crystal & symmetry & system & method & volume per atom [Å³ per atom] & experimental value \\
\hline
HgHI & No. 1 & - & PET-OMAD-S+D3(BJ) (machine-learned potential) & 25.9 & - \\
AlP & I4mm & - & PET-OMAD-S (machine-learned potential) & 17.4 & - \\
SrRhGe3 & I4mm & at 5 GPa & r2SCAN+SOC & 19.1 & - \\
TiCu$_4$Al$_3$ & No. 123 & - & N12 & 13.2 & - \\
HfAuNiZn & F-43m & - & PBEsol & 15.4 & - \\
TlInCd2F4Cl2 & I4mm & at 4 GPa & LDA & 18.2 & - \\
KCuCl$_2$ & No. 166 & -1% equibiaxial strain in (0001) & SevenNet-l3i5 (machine-learned potential) & 38.1 & - \\
baddeleyite-type NbNO & - & +1% equibiaxial strain in (010) & OFR2 & 10.8 & unstrained NbNO (P21/c): volume 10.65 Å³/atom (diffraction) \\